Simulation summary

DFT (LDA) gives Bi<sub>6</sub>YNa (#123) a DOS within ~0.2 eV of E<sub>F</sub> of 0.484 states/eV per atom.
DFT-PBE gives B2 RuV a DOS within ~0.2 eV of E<sub>F</sub> of 1.416 states/eV per atom, a mean Fermi speed of 3.138 10⁵ m/s, a spin polarization around the Fermi energy of 45.42 %, a maximum local spin moment of 0.601 μ_B, an intraband plasma frequency ω<sub>p</sub> (isotropic average) of 6.160 eV and a direction-averaged ρλ of 5.326 10⁻¹⁶ Ω m².
DFT (LDA) predicts that Cu (#227) has a DOS within ~0.2 eV of E<sub>F</sub> of 0.324 states/eV per atom.
DFT (LDA) predicts that AgHfGe (#139) has a DOS within ~0.2 eV of E<sub>F</sub> of 0.255 states/eV per atom.
WC predicts that L12 Ni3Pt (Pm-3m) has a DOS within ~0.2 eV of E<sub>F</sub> of 1.616 states/eV per atom, a mean Fermi speed of 2.567 10⁵ m/s, a spin polarization around the Fermi energy of -60.13 % and a maximum local spin moment of 0.690 μ_B.
DFT-PBEsol gives CoCu3 (Cmmm) (+3% biaxial strain in the (001) plane, other dimensions held) (remark: doubtful: the average over energy may be far from the value at the Fermi level itself, and can even change the other way) a DOS within ~0.2 eV of E<sub>F</sub> of 0.728 states/eV per atom and a spin polarization around the Fermi energy of -51.79 %.
PBE+D3(BJ) gives NbMoSe<sub>4</sub> (#187) (P = 2 GPa) a DOS within ~0.2 eV of E<sub>F</sub> of 0.455 states/eV per atom.
DFT (LDA) predicts that CuSnO<sub>2</sub> (#6) (P = 1.5 GPa) has a DOS within ~0.2 eV of E<sub>F</sub> of 0.287 states/eV per atom and a mean Fermi speed of 3.666 10⁵ m/s.
WC predicts that AuSbTe<sub>2</sub> (#156) has a DOS within ~0.2 eV of E<sub>F</sub> of 0.344 states/eV per atom.
DFT-r2SCAN gives InSb (#166) (P = 2 GPa) a DOS within ~0.2 eV of E<sub>F</sub> of 0.534 states/eV per atom and a mean Fermi speed of 12.63 10⁵ m/s.
DFT-PBEsol gives L12 Pt<sub>3</sub>Cr a DOS within ~0.2 eV of E<sub>F</sub> of 1.189 states/eV per atom, a spin polarization around the Fermi energy of 58.33 % and a maximum local spin moment of 2.639 μ_B. As measured, it has an ordered moment of 2.88 μB (for Cr, polarized neutron diffraction).
rev-vdW-DF2 predicts that a sheet of TaSe<sub>2</sub> has a DOS within ~0.2 eV of E<sub>F</sub> of 0.815 states/eV per atom and an average two-dimensional elastic modulus E<sub>2D</sub> of 89.39 N/m.
DFT-PBE gives tetragonal PdNd2O4 (No. 139) (in the unit cell of Nd2CuO4) (remark: doubtful) a DOS within ~0.2 eV of E<sub>F</sub> of 0.397 states/eV per atom and a spin polarization around the Fermi energy of 59.45 %.
DFT (LDA) gives Al<sub>3</sub>FeY<sub>2</sub> (#166) a DOS within ~0.2 eV of E<sub>F</sub> of 0.894 states/eV per atom, a spin polarization around the Fermi energy of -25.79 % and a maximum local spin moment of 1.913 μ_B.
vdW-DF-cx predicts that Ge-I has a DOS within ~0.2 eV of E<sub>F</sub> of 0.023 states/eV per atom.
SCAN predicts that InBSb<sub>2</sub> (#156) has a DOS within ~0.2 eV of E<sub>F</sub> of 0.242 states/eV per atom and a mean Fermi speed of 4.980 10⁵ m/s.
DFT-PBE gives TaNb3P4 (C2/m) a DOS within ~0.2 eV of E<sub>F</sub> of 0.733 states/eV per atom.
DFT-PBEsol gives cubic perovskite MoBaO<sub>3</sub> a DOS within ~0.2 eV of E<sub>F</sub> of 0.392 states/eV per atom.
PW91 gives a sheet of VHfTe<sub>4</sub> a DOS within ~0.2 eV of E<sub>F</sub> of 0.505 states/eV per atom, a spin polarization around the Fermi energy of 55.36 % and a maximum local spin moment of 1.384 μ_B.
DFT-r2SCAN gives InAuS<sub>2</sub> (#156) a DOS within ~0.2 eV of E<sub>F</sub> of 0.168 states/eV per atom and a mean Fermi speed of 3.843 10⁵ m/s.
DFT-r2SCAN predicts that PdCo<sub>3</sub>GeSi<sub>3</sub> (#6) has a DOS within ~0.2 eV of E<sub>F</sub> of 0.286 states/eV per atom.
LAK predicts that Sn<sub>5</sub>Si<sub>2</sub>C<sub>3</sub> (#8) (remark: doubtful) has a DOS within ~0.2 eV of E<sub>F</sub> of 0.323 states/eV per atom.
DFT-PBEsol gives LiCu<sub>4</sub>PBi<sub>2</sub> (#123) a DOS within ~0.2 eV of E<sub>F</sub> of 0.378 states/eV per atom.
WC predicts that WTaC2 (P4/mmm) (on the lattice of NbTaC2) has a DOS within ~0.2 eV of E<sub>F</sub> of 0.429 states/eV per atom and a mean Fermi speed of 7.857 10⁵ m/s.